Calculated properties

At the BEEF-vdW level, Zn substituting for Si (site 2 of 3) in Mg9Si5 (P63/m) (1 in 10) shows a substitution energy E$_{sub}$ of 0.6 eV.
According to r2SCAN+D3(BJ)-ATM, Ca substituting for Ba in cubic BaSi$_{2}$ (1 of 16 replaced) has a substitution energy E$_{sub}$ of 0.3 eV.
At the GW (G₀W₀@r2SCAN) level, the neutral F self-interstitial in elpasolite-type K$_{2}$LiFeF$_{6}$ (Fm$\bar{3}$m, #225) (30-atom simulation cell) (remark: doubtful) shows a computed widest band gap in the vicinity of the Fermi level of 2.259 eV.
At the PBEsol level, a (10$\bar{1}$0) slab of HfZr$_{2}$Ru$_{3}$ (P$\bar{3}$m1, #164) (d$_{slab}$ = 11.8 Å) shows an average DOS within approximately ±0.2 eV of the Fermi level of 0.489 states/eV per atom.
According to PBEsol, Ag substituting for Li in LiMnO$_{2}$ (Fddd, #70) (1 of 8 replaced) has a total magnetization of the cell of 0.000 Bohr magnetons and a maximum spin magnetic moment on a single atom of 3.217 Bohr magnetons.
At the r²SCAN level, a (11$\bar{2}$0) slab of CoAg$_{3}$Cu$_{2}$ (P3m1, #156) (d$_{slab}$ = 6.8 Å) shows a net magnetization of 0.3 Bohr magnetons per atom.
According to r2SCAN+rVV10, Ni$_{2}$SeTe$_{2}$ (P$\bar{1}$, #2) has an average DOS within approximately ±0.2 eV of the Fermi level of 0.600 states/eV per atom.
At the HSE06 level, Rb$_{5}$NaO$_{2}$Te (P4/mmm, #123) shows a computed widest band gap in the vicinity of the Fermi level of 1.621 eV and a computed HOMO-LUMO energy gap ΔE$_{HL}$ of 1.621 eV.
At the MACE-MPA-0 (machine-learned potential) level, a (10$\bar{1}$0) slab of LuPdAl (P$\bar{6}$2m, #189) (d$_{slab}$ = 12.4 Å) shows a surface energy γ of 1.3 J m⁻².
At the HSE06 level, SrPd$_{4}$In$_{6}$ (I$\bar{4}$2m, #121) (remark: doubtful: it includes the strain energy of another functional's geometry) shows a ΔH$_{f}$ of -0.7 eV/atom.
According to SCAN+rVV10, a neutral Sb vacancy defect (site 2 of 5) in In$_{5}$AlPSb$_{5}$ (P1, #1) (36-atom cell, μ$_{i}$ = μ$_{i}$(pure element)) (remark: doubtful: it includes the strain energy of another functional's geometry) has a defect formation energy of 2.7 eV.
At the MS-PBEl level, a two-dimensional crystal of CaGe$_{2}$As$_{2}$ (R$\bar{3}$m, #166) (layer count 2) shows a CBM depth below vacuum of 3.7 eV.
At the HSE06 level, a neutral Sn-on-La antisite (6-fold site) in La5Ga2Sn (I4/mcm) (32-atom cell) shows an average DOS within approximately ±0.4 eV of the Fermi level of 0.650 states/eV per atom.
According to LAK, Sb substituting for As (site 3 of 3) in Al$_{7}$P$_{2}$As$_{5}$ (Imm2, #44) (1 of 10 replaced) has a computed widest band gap in the vicinity of the Fermi level of 1.801 eV and a computed HOMO-LUMO energy gap ΔE$_{HL}$ of 1.801 eV.
At the HSE12 level, a (10$\bar{1}$0) slab of Mg$_{2}$Ge (P$\bar{6}$2m, #189) (d$_{slab}$ = 6.2 Å) (remark: doubtful: it includes the strain energy of another functional's geometry) shows a surface energy γ of 1.0 J m⁻².
According to r2SCAN+rVV10, a neutral Ni-on-In antisite defect in PdNiAuIn (Pmmm, #47) (32-atom simulation cell) has an average DOS within approximately ±0.4 eV of the Fermi level of 0.592 states/eV per atom, a spin polarization near the Fermi level of -23.24 %, a total magnetization of the cell of 1.796 Bohr magnetons and a maximum spin magnetic moment on a single atom of 1.022 Bohr magnetons.
At the r²SCAN level, MgGeSbAs (I212121) shows an effective mass of electrons of 0.08 m_e.
In experiments on ZnIn2Se4 (I-4), the volume is 26.60 Å³/atom (diffraction). According to PET-OMat-S (machine-learned potential), ZnIn$_{2}$Se$_{4}$ (P$\bar{4}$2m, #111) has a volume per atom of 28 A^3/atom.
According to PBEsol, a (100) slab of Sc$_{2}$SnO$_{2}$ (I4/mmm, #139) (d$_{slab}$ = 7.1 Å) has a computed band-gap energy of 0.0 eV.
At the HSE06 level, Mg$_{3}$Ag$_{4}$Al (R$\bar{3}$m, #166) shows an average DOS within approximately ±0.4 eV of the Fermi level of 0.230 states/eV per atom.
At the r²SCAN level, a (11$\bar{2}$0) slab of Y$_{2}$NiAs$_{2}$ (P6$_{3}$/mmc, #194) (d$_{slab}$ = 4.0 Å) shows an ionization potential (IP) of 4.1 eV.
According to r²SCAN, Hg substituting for Ag in Ca$_{2}$AgIn (Fm$\bar{3}$m, #225) (1 of 8 replaced) has a length of lattice vector a of 7.549 Å, a mean dopant–neighbour distance over the 8 closest atoms of 3.281 Å and a change in cell volume per atom of 0.397 %.
According to HSE06, a (100) slab of BaSiTe$_{3}$ (P$\bar{1}$, #2) (d$_{slab}$ = 16.9 Å) has a computed minimum vertical band gap of 1.848 eV.
At the r²SCAN level, a (10$\bar{1}$0) slab of La$_{3}$CoAl$_{3}$Sn$_{2}$ (P$\bar{6}$2m, #189) (d$_{slab}$ = 6.4 Å) shows a mean distance to the closest neighbouring atom of 2.765 Å, a vertical distance between the film's topmost and bottommost nuclei of 4.827 Å and a shortest interatomic contact of 2.560 Å.
At the BLYP level, the (010) surface of CsAu2P (Cmcm) (14.4 Å film) (remark: doubtful: it includes the strain energy of another functional's geometry) shows a surface energy γ of 0.2 J m⁻².
At the EV93 level, a (11$\bar{2}$0) slab of ZrNbRuC (P$\bar{6}$m2, #187) (d$_{slab}$ = 6.2 Å) shows a computed band-gap energy of 0.0 eV.
According to HSE12s, the (100) surface of TaCo3 (I4/mmm) (9.0 Å film) has a net magnetization of 1.2 Bohr magnetons per atom.
At the HSE06 level, a (0001) slab of Sc$_{4}$IrNi$_{2}$ (R$\bar{3}$m, #166) (d$_{slab}$ = 7.2 Å) (remark: doubtful: it includes the strain energy of another functional's geometry) shows a surface energy γ of 1.0 J m⁻².
According to r2SCAN+rVV10, a neutral Te-on-Se antisite defect (site 1 of 3) in ordered WSe$_{1.5}$Te$_{0.5}$ (P$\bar{6}$m2, #187) (36-atom cell, μ$_{i}$ = μ$_{i}$(pure element)) has a defect formation energy of 0.8 eV.
At the PET-OMat-S (machine-learned potential) level, the (11-20) surface of Mg4Ir2GeSi (P-6m2) (10.5 Å film) shows a surface energy γ of 1.2 J m⁻².
According to LDA, the neutral Te self-interstitial in Pt$_{2}$AgTe$_{3}$ (P$\bar{3}$m1, #164) (36-atom simulation cell) (remark: doubtful: a label or description may not fit the structure that was computed) has an average DOS within approximately ±0.4 eV of the Fermi level of 0.289 states/eV per atom.
At the r2SCAN+D3(BJ) level, W substituting for Al (4-fold site) in rhombohedral Al$_{4}$C$_{3}$ (R$\bar{3}$m, #166) (1 of 28 replaced) shows a total magnetization of the cell of 1 Bohr magnetons and a maximum spin magnetic moment on a single atom of 0.450 Bohr magnetons.